DFT-HSE06 run on Fr₅HF₄ (space group I4/m) finished: theoretical Eg = 3.77 eV
DFT-PBEsol run on La₂Pd₃Zn₆ (space group P-62m), (10-10) facet, 6.6 Å film finished: theoretical Eg = 0.00 eV
HSE06+D3 run on LiO2Cl (space group P42/ncm) finished: theoretical Eg = 4.53 eV
DFT-HSE06 run on Mg2CdZnTe4 (space group R3m) finished: theoretical Eg = 2.06 eV
HISS run on CaMg₂S₃ (space group Immm), (010) facet, 8.1 Å film finished: theoretical Eg = 4.63 eV
OFR2 run on TaTe₂ (space group P-6m2), 2D sheet, 1 layer finished: theoretical Eg = 0.00 eV [experiment: bulk TaTe2 (C2/m): band gap 0 eV (metallic, no gap)]
RS-DDH run on RbNaCdSe2 (space group Cccm) finished: theoretical Eg = 2.72 eV
DFT-HSE06 run on Zr₂TiPd₄Sb₄ (space group I-42m) finished: theoretical Eg = 0.81 eV
DFT-HSE06 run on MgCu₂GeSe₄ (space group I-42m) finished: theoretical Eg = 1.28 eV
DFT (LDA) run on Mg₄PdAl (space group I422), (100) facet, 16.8 Å film finished: theoretical Eg = 0.00 eV
DFT-HSE06 run on La₂PdAgGe₂ (space group P-6m2), (11-20) facet, 4.4 Å film finished: theoretical Eg = 0.00 eV
HSE06+D3(BJ) run on TiVPtSe6 (space group Cm), sheet, 2 layers (remark: doubtful: the run may have ended in a false, metastable or unconverged electronic or spin state) finished: theoretical Eg = 0.00 eV
r2SCAN-L run on PtPd₂Cu (space group Cmcm), (001) facet, 9.6 Å film finished: theoretical Eg = 0.00 eV
DFT-HSE06 run on BaCu2HfSe4 (space group I222) finished: theoretical Eg = 2.17 eV
HISS run on Ca₂AlSi (space group Amm2), (010) facet, 15.5 Å film finished: theoretical Eg = 0.00 eV
DFT-PBEsol run on RhPtPd₄, (001)-oriented slab, about 13 Å thick (on the ordered crystal's own axes) finished: theoretical Eg = 0.00 eV
HSEsol run on YHf₅N₆ (space group C2/m) finished: theoretical Eg = 0.00 eV
HSE12s+SOC run on Sc₂IrAg (space group Fm-3m) finished: theoretical Eg = 0.00 eV
BEEF-vdW run on MgScGa, (110)-oriented slab, about 9 Å thick finished: theoretical Eg = 0.18 eV
DFT-r2SCAN run on MoNi₂ (space group I4/mmm), (001) facet, 16.1 Å film finished: theoretical Eg = 0.00 eV
HSE06+D3(BJ) run on rhombohedral CrI₃, 2D sheet, 2 layers finished: theoretical Eg = 1.82 eV [experiment: CrI3 (R-3): optical gap 1.51 eV (film, 2 layers, 10 K, transmission absorption spectroscopy)]
BEEF-vdW run on Ti₂Ru (space group Cmcm), (010) facet, 19.8 Å film finished: theoretical Eg = 0.00 eV
PBEsol+DMFT run on BaRh₃Ge₂ (space group P6/mmm) finished: theoretical Eg = 0.00 eV
DFT-HSE06 run on α-Ga2O3 (space group R-3c), (11-20) surface, 5.0 Å film finished: theoretical Eg = 3.27 eV [experiment: bulk Ga2O3 (α, corundum, R-3c): band gap 5.1 eV]